Relaxed structures from a DFT study of Co on Ti's site in Pb2ZrTiO6 (R3m)

They can include metastable forms and reference structures, such as a clean host or a free molecule. Learned potentials proposed many of the starting structures, and made any amorphous part.

A periodic cell (CoO36Pb12Ti5Zr6, charge +4, net moment 7 μB), relaxed in HSE06 with forces of up to 0.11 eV/Å left:
60
Lattice="5.7339 -6.621 -4.7477 -2.867 8.2762 -4.7477 5.7339 6.621 4.7477" pbc="T T T"
O 4.308 2.196 -7.652
O 1.693 2.915 -7.5
Pb 3.126 4.7 -7.091
Co 2.915 1.596 -6.367
O 4.05 6.042 -5.352
O 6.027 -1.595 -5.328
O 3.685 3.324 -5.264
O 6.739 5.241 -5.267
O 1.236 5.46 -5.293
O 3.991 0.423 -5.202
O 6.797 1.41 -5.247
Pb 2.799 -1.532 -4.677
Pb 0.099 3.238 -4.662
Pb 5.779 3.29 -4.589
Zr 8.663 4.978 -3.937
Zr 5.723 -0.057 -3.809
Zr 2.934 5.039 -3.821
O 1.596 -0.615 -2.971
O 7.225 3.795 -2.978
O 1.494 3.881 -2.965
O 5.45 1.784 -2.893
O -1.235 4.216 -2.945
O 4.594 4.343 -2.86
O 8.277 6.717 -2.944
O 4.322 8.95 -2.857
O 1.608 9.213 -2.881
O 4.316 -1.071 -2.778
O 7.348 -0.675 -2.827
O 2.647 6.697 -2.767
Pb 2.764 1.563 -2.626
Pb 8.577 1.777 -2.546
Pb 5.804 6.631 -2.503
Pb 0.105 6.673 -2.447
Ti 2.929 -1.73 -1.481
Ti 8.55 -1.6 -1.475
Ti 0.003 3.3 -1.452
Ti 2.972 8.385 -1.539
Ti 5.718 3.306 -1.43
O 2.969 -0.071 -0.559
O 7.086 2.318 -0.583
O 1.341 2.399 -0.576
O 9.951 2.706 -0.569
O 6.05 5.004 -0.567
O 3.177 9.955 -0.6
O 4.099 12.638 -0.625
O 4.292 2.685 -0.471
O 4.098 7.335 -0.478
O 7.036 7.927 -0.516
O 8.77 -0.139 -0.405
Pb 0.152 -0.043 -0.148
Pb 5.822 0.064 -0.111
Pb 2.739 4.822 -0.087
Zr 2.912 1.557 0.821
Zr 8.645 1.72 0.848
Zr 5.578 6.594 0.891
O 2.448 3.343 1.828
O 8.311 3.496 1.789
O 5.565 8.364 1.903
O 4.316 5.5 2.029
Pb 5.755 3.289 2.216

A periodic cell (CoO36Pb12Ti5Zr6, charge +3, net moment 4 μB), relaxed in HSE06 with forces of up to 0.12 eV/Å left:
60
Lattice="5.7339 -6.621 -4.7477 -2.867 8.2762 -4.7477 5.7339 6.621 4.7477" pbc="T T T"
O 4.274 2.168 -7.684
O 1.626 2.631 -7.571
Co 2.952 1.787 -6.302
O 7.178 5.782 -5.491
O 3.436 3.463 -5.36
O 5.791 -1.602 -5.314
O 1.377 5.733 -5.257
O 4.435 1.038 -5.167
O 4.296 6.06 -5.134
Pb 3.104 8.152 -4.825
Pb 5.337 2.896 -4.483
Zr 8.475 4.908 -4.043
Zr 5.725 -0.139 -3.816
Zr 2.854 5.022 -3.795
O 6.895 3.752 -3.388
O 4.648 8.531 -2.988
O 1.269 4.114 -2.878
O 7.912 6.579 -2.901
O 4.181 -0.945 -2.848
O 7.251 -0.895 -2.822
O 4.311 3.999 -2.832
O 1.665 9.132 -2.833
O 5.531 1.637 -2.654
O 2.66 6.682 -2.735
Pb 5.973 -3.335 -2.467
Pb 2.802 1.401 -2.485
Pb 8.608 1.714 -2.461
Pb 0.023 6.399 -2.511
Pb 5.959 7.039 -2.171
Ti 2.918 -1.731 -1.476
Ti 8.62 -1.61 -1.47
Ti 0.059 3.271 -1.475
Ti 5.644 3.285 -1.444
Ti 2.755 8.268 -1.447
O 5.917 5.195 -0.895
O 8.733 0.082 -0.68
O 3.128 9.982 -0.737
O 2.912 0.034 -0.606
O 7.171 2.627 -0.588
O 4.351 7.455 -0.609
O 1.38 2.464 -0.524
O 10.015 2.624 -0.54
O 7.208 7.722 -0.519
O 4.248 12.58 -0.473
O 4.337 2.721 -0.348
O 1.427 7.741 -0.346
Pb 0.112 -0.06 -0.095
Pb 8.507 4.932 -0.062
Pb 2.853 4.831 -0.03
Pb 5.609 10.001 -0.033
Zr 8.775 1.725 0.843
Zr 2.945 1.549 0.917
Zr 5.671 6.671 0.91
O 4.229 5.617 1.761
O 7.225 5.827 1.84
O 2.65 3.291 1.934
O 8.426 3.389 1.938
O 5.608 8.383 1.949
O 4.236 10.835 1.859
Pb 5.733 3.37 2.216

A periodic cell (CoO36Pb12Ti5Zr6, charge +2, net moment 5 μB), relaxed in HSE06 with forces of up to 0.16 eV/Å left:
60
Lattice="5.7339 -6.621 -4.7477 -2.867 8.2762 -4.7477 5.7339 6.621 4.7477" pbc="T T T"
O 4.215 2.479 -7.481
Co 2.855 1.503 -6.406
O 1.417 5.653 -5.398
O 5.833 -1.772 -5.268
O 4.187 0.354 -5.309
O 4.308 5.679 -5.343
O 7.142 5.763 -5.316
O 2.929 3.036 -5.173
Pb -0.024 3.378 -4.771
Pb 5.725 3.411 -4.761
Pb 2.859 -1.125 -4.417
Zr 5.859 0.061 -3.882
Zr 8.587 4.958 -3.899
Zr 2.877 5.097 -3.874
O 5.686 1.78 -2.951
O 8.604 6.749 -2.971
O 1.39 4.085 -2.898
O 2.872 6.775 -2.873
O 7.153 9.016 -2.865
O 4.221 9.173 -2.862
O 7.195 -0.965 -2.82
O 4.292 -0.846 -2.783
O 4.331 4.1 -2.843
O 7.078 4.124 -2.83
O 1.575 9.169 -2.84
Pb 5.741 -3.043 -2.533
Pb 8.663 1.754 -2.465
Pb 2.976 1.95 -2.467
Pb 5.746 6.736 -2.458
Pb -0.044 6.459 -2.423
Ti 8.606 -1.64 -1.473
Ti 0.033 3.28 -1.486
Ti 5.777 3.363 -1.478
Ti 2.862 8.298 -1.509
Ti 2.843 -1.596 -1.362
O 7.121 2.361 -0.651
O 10.1 2.346 -0.64
O 1.468 2.416 -0.593
O 4.307 2.415 -0.595
O 1.429 7.452 -0.585
O 4.352 7.476 -0.607
O 4.362 12.307 -0.597
O 8.588 -0.046 -0.521
O 7.277 7.057 -0.542
O 2.863 9.901 -0.515
O 2.902 -0.133 -0.353
O 5.688 4.854 -0.431
Pb 5.705 0.216 -0.075
Pb 11.393 0.085 -0.035
Pb 2.907 4.873 -0.033
Zr 8.592 1.682 0.808
Zr 2.817 1.616 0.939
Zr 5.641 6.645 0.907
O 8.601 3.667 1.417
O 2.928 3.418 1.838
O 5.702 8.413 1.8
O 4.168 5.795 1.928
O 4.39 10.761 1.902
O 7.263 5.878 1.998
Pb 5.615 3.225 2.274

A periodic cell (CoO36Pb12Ti5Zr6, charge +1, net moment 6 μB), relaxed in HSE06 with forces of up to 0.13 eV/Å left:
60
Lattice="5.7339 -6.621 -4.7477 -2.867 8.2762 -4.7477 5.7339 6.621 4.7477" pbc="T T T"
O 4.231 2.472 -7.642
Pb 2.889 4.825 -7.197
Co 2.869 1.718 -6.332
O 5.712 -1.633 -5.328
O 4.252 0.883 -5.301
O 2.872 3.328 -5.334
O 1.427 5.833 -5.331
O 4.322 5.798 -5.285
O 7.159 5.755 -5.315
Pb 5.727 -6.552 -4.725
Pb 2.903 -1.729 -4.724
Pb 5.772 3.341 -4.737
Pb 2.878 8.205 -4.75
Zr 2.863 4.913 -3.907
Zr 8.585 5.049 -3.851
Zr 5.846 -0.033 -3.832
O 4.189 -0.765 -2.932
O 5.683 1.748 -2.863
O 4.404 4.146 -2.875
O 7.096 4.07 -2.882
O 1.29 4.158 -2.873
O 2.864 6.688 -2.886
O 8.584 6.77 -2.857
O 1.541 9.039 -2.872
O 4.22 9.03 -2.852
O 7.257 9.139 -2.892
O 7.275 -0.916 -2.832
Pb 3.023 1.536 -2.458
Pb 0.149 6.499 -2.457
Pb 5.562 6.521 -2.454
Pb 8.674 1.825 -2.43
Ti 2.863 -1.672 -1.494
Ti 8.583 -1.63 -1.461
Ti 0.043 3.295 -1.474
Ti 5.747 3.304 -1.476
Ti 2.867 8.307 -1.477
O 2.889 0.01 -0.606
O 4.298 2.511 -0.578
O 7.165 2.525 -0.561
O 10.014 2.523 -0.576
O 5.705 4.977 -0.576
O 1.402 7.461 -0.58
O 4.317 7.452 -0.575
O 2.868 9.911 -0.561
O 4.322 12.417 -0.571
O 8.61 -0.013 -0.537
O 1.398 2.511 -0.534
O 7.201 7.503 -0.549
Pb 2.918 4.862 -0.008
Pb 5.659 9.945 0.021
Zr 2.9 1.624 0.879
Zr 8.569 1.636 0.889
Zr 5.676 6.602 0.933
O 8.632 3.448 1.837
O 7.246 5.77 1.841
O 4.339 10.698 1.847
O 2.906 3.383 1.868
O 4.225 5.698 1.908
O 5.677 8.385 1.887
Pb 5.655 3.325 2.341

A periodic cell (CoO36Pb12Ti5Zr6, net moment 5 μB), relaxed in HSE06 with forces of up to 0.11 eV/Å left:
60
Lattice="5.7339 -6.621 -4.7477 -2.867 8.2762 -4.7477 5.7339 6.621 4.7477" pbc="T T T"
O 4.232 2.368 -7.594
Co 2.84 1.627 -6.284
O 5.761 -1.7 -5.313
O 4.335 0.737 -5.287
O 2.86 3.206 -5.271
O 1.447 5.736 -5.322
O 4.32 5.753 -5.313
O 7.158 5.793 -5.312
Pb 2.902 -1.52 -4.767
Pb 0.014 3.313 -4.735
Pb 5.712 3.363 -4.747
Pb 8.573 8.268 -4.715
Zr 5.752 0.064 -3.891
Zr 8.594 4.93 -3.878
Zr 2.846 5.075 -3.832
O 4.31 -0.979 -2.869
O 7.205 -0.979 -2.873
O 4.326 4.019 -2.926
O 1.377 4.051 -2.877
O 7.061 4.079 -2.881
O 8.636 6.666 -2.891
O 7.191 8.986 -2.894
O 1.528 9.084 -2.879
O 4.22 9.071 -2.893
O 5.737 1.737 -2.849
O 2.877 6.747 -2.832
Pb 5.714 -2.998 -2.492
Pb 8.668 1.641 -2.402
Pb 2.872 1.764 -2.412
Pb -0.17 6.674 -2.414
Pb 5.81 6.783 -2.435
Ti 2.836 -1.652 -1.478
Ti 8.609 -1.658 -1.478
Ti 0.012 3.327 -1.488
Ti 5.748 3.333 -1.491
Ti 2.873 8.259 -1.482
O 2.903 -0.031 -0.561
O 8.589 -0.01 -0.6
O 1.443 2.466 -0.576
O 4.304 2.455 -0.581
O 7.136 2.464 -0.572
O 10.047 2.468 -0.584
O 5.694 4.937 -0.561
O 7.173 7.396 -0.593
O 4.321 7.486 -0.574
O 2.87 9.947 -0.596
O 4.32 12.42 -0.558
O 1.485 7.452 -0.529
Pb 5.72 0.142 -0.021
Pb 2.883 4.956 0.004
Zr 2.836 1.644 0.896
Zr 8.607 1.711 0.88
Zr 5.748 6.61 0.883
O 2.919 3.396 1.867
O 8.587 3.409 1.888
O 4.193 5.78 1.869
O 7.291 5.763 1.874
O 5.724 8.368 1.851
O 4.392 10.708 1.875
Pb 5.717 3.25 2.321

A periodic cell (CoO36Pb12Ti5Zr6, charge -1, net moment 4 μB), relaxed in HSE06 with forces of up to 0.18 eV/Å left:
60
Lattice="5.7339 -6.621 -4.7477 -2.867 8.2762 -4.7477 5.7339 6.621 4.7477" pbc="T T T"
Pb 2.875 1.667 -9.463
O 4.254 2.433 -7.649
Pb 2.891 4.91 -7.144
Co 2.87 1.699 -6.282
O 5.766 -1.681 -5.317
O 4.336 0.75 -5.293
O 2.884 3.31 -5.344
O 1.425 5.779 -5.314
O 4.307 5.783 -5.328
O 7.165 5.807 -5.324
Pb 2.864 -1.475 -4.777
Pb 0.023 3.318 -4.737
Pb 5.683 3.268 -4.75
Zr 5.727 -0.01 -3.862
Zr 2.869 4.985 -3.855
Zr 8.592 4.951 -3.869
O 4.211 -0.883 -2.864
O 7.266 -0.878 -2.877
O 5.747 1.743 -2.89
O 1.372 4.046 -2.89
O 4.358 4.034 -2.893
O 7.074 4.095 -2.867
O 2.878 6.719 -2.874
O 8.599 6.714 -2.872
O 7.202 9.044 -2.898
O 1.524 9.051 -2.88
O 4.224 9.055 -2.89
Pb 8.6 1.625 -2.415
Pb 2.893 1.716 -2.422
Pb -0.099 6.684 -2.386
Pb 5.835 6.752 -2.392
Ti 2.884 -1.655 -1.481
Ti 8.603 -1.655 -1.489
Ti 0 3.312 -1.479
Ti 5.748 3.34 -1.492
Ti 2.866 8.27 -1.483
O 2.874 -0.009 -0.581
O 8.582 -0.002 -0.592
O 1.431 2.474 -0.588
O 4.303 2.466 -0.6
O 7.145 2.471 -0.586
O 10.045 2.476 -0.579
O 5.695 4.934 -0.559
O 1.46 7.453 -0.565
O 4.284 7.46 -0.568
O 2.873 9.936 -0.578
O 4.303 12.42 -0.565
O 7.145 7.363 -0.539
Pb 5.761 0.016 0.012
Pb 2.874 4.983 0.008
Zr 2.896 1.658 0.866
Zr 8.593 1.711 0.871
Zr 5.745 6.636 0.883
O 2.86 3.404 1.863
O 8.583 3.407 1.901
O 4.209 5.737 1.869
O 7.233 5.725 1.884
O 5.703 8.378 1.869
O 4.387 10.729 1.875
Pb 5.775 3.358 2.345

A periodic cell (CoO36Pb12Ti5Zr6, net moment 5 μB), relaxed in HSE06 with forces of up to 0.17 eV/Å left:
60
Lattice="5.7339 -6.621 -4.7477 -2.867 8.2762 -4.7477 5.7339 6.621 4.7477" pbc="T T T"
Pb 2.913 1.747 -9.315
O 4.271 2.389 -7.642
Co 2.868 1.758 -6.234
O 5.771 -1.719 -5.298
O 4.303 0.694 -5.313
O 2.869 3.307 -5.314
O 1.432 5.79 -5.308
O 4.3 5.775 -5.324
O 7.16 5.786 -5.32
Pb 2.846 -1.39 -4.829
Pb 0.016 3.334 -4.741
Pb 5.693 3.331 -4.744
Zr 5.72 0.019 -3.875
Zr 8.597 4.925 -3.906
Zr 2.863 5.008 -3.85
O 8.637 6.729 -2.958
O 4.215 -0.916 -2.868
O 7.218 -0.91 -2.875
O 5.744 1.751 -2.907
O 1.387 4.023 -2.864
O 4.354 4.037 -2.885
O 7.078 4.101 -2.867
O 2.88 6.724 -2.863
O 1.533 9.042 -2.876
O 4.246 9.036 -2.902
O 7.215 8.992 -2.92
Pb 5.782 -3.164 -2.414
Pb 8.598 1.617 -2.423
Pb 2.849 1.768 -2.441
Pb -0.14 6.709 -2.424
Pb 5.824 6.794 -2.434
Ti 8.64 -1.654 -1.485
Ti 2.883 -1.626 -1.485
Ti -0.004 3.324 -1.486
Ti 5.74 3.355 -1.501
Ti 2.857 8.257 -1.484
O 2.838 -0.032 -0.554
O 8.583 -0.024 -0.591
O 1.403 2.405 -0.576
O 10.066 2.406 -0.581
O 4.286 2.458 -0.603
O 7.147 2.451 -0.59
O 7.162 7.314 -0.562
O 1.465 7.449 -0.553
O 4.287 7.449 -0.577
O 2.897 9.925 -0.58
O 4.302 12.408 -0.569
O 5.692 4.905 -0.539
Pb 5.792 0.031 0.011
Pb 2.851 5.005 0
Zr 8.585 1.745 0.848
Zr 2.942 1.69 0.861
Zr 5.728 6.635 0.871
O 5.706 8.373 1.841
O 2.835 3.406 1.859
O 8.547 3.381 1.921
O 4.187 5.749 1.871
O 7.22 5.716 1.885
O 4.392 10.731 1.888
Pb 5.872 3.379 2.313

A periodic cell (CoO36Pb12Ti5Zr6, charge +4, net moment 3 μB), relaxed in DD-RSH-CAM with forces of up to 0.12 eV/Å left:
60
Lattice="5.7339 -6.621 -4.7477 -2.867 8.2762 -4.7477 5.7339 6.621 4.7477" pbc="T T T"
O 4.423 2.027 -7.648
O 1.692 2.567 -7.518
Co 2.98 1.585 -6.471
O 5.972 -1.484 -5.427
O 4.157 0.643 -5.365
O 4.062 5.915 -5.359
O 1.589 1.16 -5.28
O 3.748 3.417 -5.265
O 1.291 5.647 -5.257
O 6.703 5.259 -5.208
Pb 0.097 3.318 -4.748
Pb 5.876 3.354 -4.528
Zr 8.734 4.886 -3.888
Zr 5.593 0.041 -3.844
Zr 2.87 5.128 -3.779
O 1.552 3.873 -2.996
O 8.308 6.623 -3.021
O 1.623 9.24 -2.963
O 7.198 -0.775 -2.888
O 5.511 1.847 -2.913
O 7.246 3.83 -2.896
O -1.18 4.15 -2.915
O 4.62 4.368 -2.907
O 4.293 8.917 -2.862
O 4.25 -1.013 -2.834
Pb 5.917 6.522 -2.562
O 2.511 6.716 -2.626
Pb 5.71 -3.101 -2.503
Pb 2.648 1.59 -2.522
Pb 8.502 1.638 -2.37
Pb 0.066 6.874 -2.237
Ti 2.878 -1.663 -1.452
Ti 8.504 -1.71 -1.497
Ti -0.034 3.217 -1.547
Ti 3.022 8.377 -1.527
Ti 5.678 3.334 -1.415
O 2.869 -0.014 -0.612
O 1.378 2.5 -0.571
O 10.008 2.572 -0.559
O 5.898 4.997 -0.56
O 3.099 10.001 -0.647
O 4.155 12.578 -0.603
O 8.657 -0.155 -0.478
O 7.052 2.339 -0.548
O 4.257 2.62 -0.545
O 4.173 7.438 -0.463
O 1.094 8.108 -0.533
Pb 0.143 -0.146 -0.131
Pb 5.816 0.201 -0.08
Pb 2.635 4.844 -0.072
Pb 8.483 4.926 0.003
Zr 2.915 1.67 0.836
Zr 8.758 1.595 0.942
Zr 5.53 6.523 0.953
O 2.575 3.384 1.838
O 7.251 5.862 1.795
O 8.445 3.346 1.886
O 5.691 8.329 1.946
O 4.251 5.557 2.065
Pb 5.869 3.242 2.227

A periodic cell (CoO36Pb12Ti5Zr6, charge +4, net moment 7 μB), relaxed in DD-RSH-CAM with forces of up to 0.11 eV/Å left:
60
Lattice="5.7339 -6.621 -4.7477 -2.867 8.2762 -4.7477 5.7339 6.621 4.7477" pbc="T T T"
O 4.504 2.041 -7.693
O 1.688 2.559 -7.473
Co 2.983 1.551 -6.445
O 5.982 -1.473 -5.436
O 4.062 5.95 -5.366
O 4.124 0.626 -5.299
O 3.666 3.252 -5.261
O 1.289 5.643 -5.268
O 6.707 5.269 -5.205
Pb 0.098 3.318 -4.753
Pb 5.883 3.361 -4.541
Zr 5.593 0.047 -3.853
Zr 8.733 4.903 -3.876
Zr 2.863 5.139 -3.81
O 1.555 3.871 -3.012
O 4.608 4.333 -2.971
O 8.33 6.631 -2.959
O 1.66 9.256 -2.971
O 7.211 -0.776 -2.899
O 5.548 1.836 -2.915
O 7.248 3.849 -2.898
O -1.187 4.158 -2.912
O 4.275 -1.046 -2.839
O 4.308 8.912 -2.849
O 2.514 6.712 -2.643
Pb 5.708 -3.072 -2.498
Pb 2.641 1.607 -2.542
Pb 5.907 6.524 -2.529
Pb 8.502 1.624 -2.38
Pb 0.093 6.866 -2.269
Ti 2.876 -1.652 -1.464
Ti 8.507 -1.698 -1.499
Ti -0.038 3.221 -1.537
Ti 3.017 8.398 -1.53
Ti 5.693 3.324 -1.435
O 2.889 -0.008 -0.641
O 1.391 2.506 -0.572
O 4.272 2.613 -0.575
O 5.867 4.98 -0.571
O 1.068 8.121 -0.562
O 3.09 10.013 -0.633
O 4.149 12.604 -0.585
O 8.657 -0.128 -0.48
O 7.063 2.346 -0.548
O 10.021 2.592 -0.528
O 4.137 7.434 -0.451
O 7.133 7.652 -0.452
Pb 0.175 -0.112 -0.135
Pb 5.829 0.204 -0.094
Pb 2.657 4.867 -0.071
Pb 8.474 4.902 0.001
Zr 2.947 1.694 0.825
Zr 5.543 6.548 0.936
Zr 8.759 1.592 0.951
O 2.6 3.391 1.838
O 7.25 5.854 1.802
O 8.435 3.347 1.887
O 5.676 8.333 1.98
O 4.252 5.571 2.071
Pb 5.858 3.272 2.237

A periodic cell (CoO36Pb12Ti5Zr6, charge +3), relaxed in DD-RSH-CAM:
60
Lattice="5.7339 -6.621 -4.7477 -2.867 8.2762 -4.7477 5.7339 6.621 4.7477" pbc="T T T"
O 4.304 2.231 -7.659
O 1.646 2.565 -7.515
Pb 3.142 4.9 -7.168
Co 2.955 1.73 -6.377
O 3.387 3.329 -5.422
O 7.195 5.859 -5.424
O 5.788 -1.618 -5.325
O 4.353 0.957 -5.273
O 1.382 5.712 -5.27
O 4.286 5.998 -5.2
Pb 3.1 8.168 -4.789
Pb 5.301 2.838 -4.531
Zr 8.456 4.897 -4.003
Zr 5.703 -0.168 -3.815
Zr 2.833 5.034 -3.789
O 6.851 3.769 -3.408
O 4.677 8.521 -2.976
O 4.176 -0.973 -2.861
O 4.282 3.956 -2.896
O 1.276 4.087 -2.879
O 1.716 9.142 -2.882
O 7.25 -0.883 -2.844
O 8.073 6.685 -2.795
O 5.508 1.626 -2.729
O 2.683 6.682 -2.741
Pb 2.79 1.471 -2.455
Pb 8.603 1.703 -2.426
Pb -0.041 6.466 -2.445
Pb 6.01 7.107 -2.12
Ti 2.916 -1.727 -1.466
Ti 8.622 -1.609 -1.466
Ti 0.069 3.276 -1.468
Ti 5.655 3.306 -1.494
Ti 2.75 8.291 -1.436
O 5.885 5.207 -0.952
O 8.709 0.076 -0.672
O 3.071 10 -0.723
O 2.926 0.015 -0.605
O 7.153 2.606 -0.624
O 4.301 7.487 -0.57
O 1.412 2.473 -0.537
O 10.048 2.581 -0.515
O 7.19 7.735 -0.489
O 4.258 12.558 -0.486
O 4.337 2.719 -0.417
O 1.333 7.789 -0.42
Pb 0.134 -0.08 -0.074
Pb 2.881 4.837 0
Pb 8.501 4.97 -0.021
Pb 5.624 10.031 0.005
Zr 2.958 1.558 0.911
Zr 8.812 1.724 0.866
Zr 5.672 6.705 0.919
O 4.237 5.64 1.772
O 7.214 5.808 1.833
O 2.727 3.314 1.927
O 8.435 3.372 1.928
O 4.218 10.81 1.867
O 5.613 8.386 1.973
Pb 5.73 3.401 2.251

A periodic cell (CoO36Pb12Ti5Zr6, charge +3, net moment 4 μB), relaxed in DD-RSH-CAM with forces of up to 0.12 eV/Å left:
60
Lattice="5.7339 -6.621 -4.7477 -2.867 8.2762 -4.7477 5.7339 6.621 4.7477" pbc="T T T"
O 4.273 2.179 -7.662
O 1.668 2.655 -7.594
Co 2.95 1.815 -6.289
O 7.183 5.776 -5.523
O 5.778 -1.618 -5.305
O 3.427 3.487 -5.339
O 1.377 5.746 -5.246
O 4.302 6.067 -5.157
O 4.444 1.058 -5.145
Pb 3.107 8.131 -4.782
Pb 5.318 2.888 -4.467
Zr 8.449 4.911 -4.056
Zr 5.724 -0.148 -3.81
Zr 2.855 5.011 -3.787
O 6.877 3.76 -3.424
O 4.701 8.524 -2.998
O 1.265 4.151 -2.859
O 7.879 6.59 -2.948
O 4.185 -0.933 -2.838
O 7.26 -0.899 -2.822
O 4.313 4.002 -2.827
O 2.695 6.695 -2.754
O 1.655 9.119 -2.818
O 5.545 1.644 -2.664
Pb 2.795 1.376 -2.451
Pb 0.031 6.351 -2.506
Pb 5.988 -3.313 -2.443
Pb 8.581 1.73 -2.437
Pb 5.951 7.017 -2.152
Ti 2.919 -1.736 -1.471
Ti 8.62 -1.592 -1.477
Ti 0.061 3.259 -1.468
Ti 5.634 3.276 -1.446
Ti 2.743 8.261 -1.436
O 5.899 5.187 -0.89
O 8.747 0.084 -0.688
O 3.111 9.972 -0.74
O 2.904 0.014 -0.596
O 7.172 2.637 -0.608
O 10.015 2.61 -0.566
O 4.36 7.46 -0.616
O 7.212 7.72 -0.555
O 1.369 2.447 -0.532
O 4.253 12.546 -0.519
O 4.334 2.7 -0.359
O 1.434 7.712 -0.356
Pb 0.097 -0.047 -0.061
Pb 2.86 4.813 -0.002
Pb 8.49 4.919 -0.036
Pb 5.572 10.016 -0.008
Zr 2.946 1.532 0.93
Zr 8.797 1.722 0.852
Zr 5.664 6.681 0.917
O 4.231 5.632 1.758
O 7.232 5.846 1.825
O 4.232 10.853 1.825
O 2.663 3.296 1.907
O 8.459 3.408 1.907
O 5.618 8.406 1.931
Pb 5.723 3.369 2.229

A periodic cell (CoO36Pb12Ti5Zr6, charge +2, net moment 3 μB), relaxed in DD-RSH-CAM:
60
Lattice="5.7339 -6.621 -4.7477 -2.867 8.2762 -4.7477 5.7339 6.621 4.7477" pbc="T T T"
O 4.215 2.323 -7.568
Co 2.849 1.499 -6.441
O 4.141 0.558 -5.381
O 5.75 -1.704 -5.307
O 2.857 2.959 -5.315
O 1.428 5.739 -5.344
O 4.302 5.715 -5.32
O 7.134 5.769 -5.304
Pb -0.02 3.343 -4.725
Pb 5.704 3.419 -4.732
Pb 2.905 -1.321 -4.602
Zr 5.833 0.076 -3.876
Zr 8.588 4.942 -3.874
Zr 2.85 5.12 -3.828
O 4.289 -0.905 -2.88
O 5.683 1.766 -2.886
O 1.37 4.065 -2.896
O 4.309 4.058 -2.908
O 7.059 4.099 -2.852
O 8.596 6.719 -2.894
O 1.547 9.108 -2.861
O 4.233 9.115 -2.876
O 7.179 -0.947 -2.842
O 2.868 6.759 -2.823
O 7.254 8.968 -2.836
Pb 5.744 -2.963 -2.508
Pb 8.706 1.695 -2.384
Pb 2.941 1.862 -2.405
Pb -0.062 6.616 -2.418
Pb 5.74 6.703 -2.428
Ti 8.621 -1.658 -1.453
Ti 0.026 3.327 -1.483
Ti 5.785 3.34 -1.48
Ti 2.863 8.296 -1.478
Ti 2.856 -1.619 -1.426
O 7.264 7.223 -0.667
O 8.6 -0.034 -0.56
O 7.129 2.429 -0.567
O 10.08 2.401 -0.593
O 1.428 2.459 -0.569
O 4.289 2.469 -0.563
O 1.415 7.485 -0.574
O 4.321 7.488 -0.584
O 2.879 9.94 -0.551
O 4.319 12.407 -0.578
O 2.866 -0.046 -0.518
O 5.674 4.926 -0.55
Pb 0.015 0.057 -0.042
Pb 5.761 0.218 -0.023
Pb 2.933 4.877 0.006
Zr 2.844 1.625 0.929
Zr 8.646 1.683 0.882
Zr 5.68 6.63 0.887
O 8.613 3.48 1.77
O 5.703 8.376 1.83
O 2.865 3.403 1.857
O 4.202 5.76 1.894
O 7.284 5.791 1.855
O 4.374 10.72 1.881
Pb 5.751 3.269 2.328

A periodic cell (CoO36Pb12Ti5Zr6, charge +2, net moment 5 μB), relaxed in DD-RSH-CAM with forces of up to 0.10 eV/Å left:
60
Lattice="5.7339 -6.621 -4.7477 -2.867 8.2762 -4.7477 5.7339 6.621 4.7477" pbc="T T T"
O 4.238 2.35 -7.492
Co 2.86 1.552 -6.424
O 1.417 5.698 -5.381
O 4.204 0.409 -5.281
O 4.307 5.725 -5.328
O 7.128 5.746 -5.333
O 5.752 -1.777 -5.244
O 2.777 3.099 -5.174
Pb -0.027 3.346 -4.728
Pb 5.715 3.462 -4.75
Pb 2.916 -1.099 -4.426
Zr 5.873 0.098 -3.867
Zr 8.586 4.94 -3.899
Zr 2.836 5.099 -3.85
O 8.634 6.699 -3.011
O 5.709 1.795 -2.917
O 4.309 4.08 -2.912
O 7.05 4.122 -2.864
O 2.908 6.785 -2.866
O 4.223 9.203 -2.89
O 7.195 -0.965 -2.82
O 4.297 -0.817 -2.784
O 1.349 4.127 -2.842
O 7.189 9.049 -2.842
O 1.567 9.13 -2.844
Pb 5.807 -2.988 -2.522
Pb 8.679 1.755 -2.432
Pb 2.904 1.884 -2.388
Pb -0.09 6.477 -2.395
Pb 5.728 6.62 -2.423
Ti 8.614 -1.633 -1.466
Ti 0.021 3.299 -1.469
Ti 5.77 3.322 -1.489
Ti 2.862 8.286 -1.507
Ti 2.862 -1.598 -1.383
O 10.081 2.352 -0.659
O 1.445 2.428 -0.565
O 4.288 2.447 -0.582
O 7.119 2.397 -0.642
O 7.326 7.034 -0.6
O 1.448 7.443 -0.58
O 4.369 7.491 -0.61
O 2.868 9.906 -0.56
O 4.355 12.331 -0.64
O 8.59 -0.03 -0.533
O 5.646 4.895 -0.528
O 2.863 -0.093 -0.42
Pb 11.429 0.007 -0.02
Pb 5.774 0.201 -0.027
Pb 2.927 4.833 -0.008
Zr 8.643 1.691 0.823
Zr 5.643 6.625 0.891
Zr 2.83 1.593 0.954
O 8.623 3.689 1.414
O 2.867 3.392 1.848
O 5.733 8.394 1.788
O 4.178 5.765 1.912
O 7.276 5.874 1.937
O 4.372 10.72 1.896
Pb 5.687 3.209 2.296
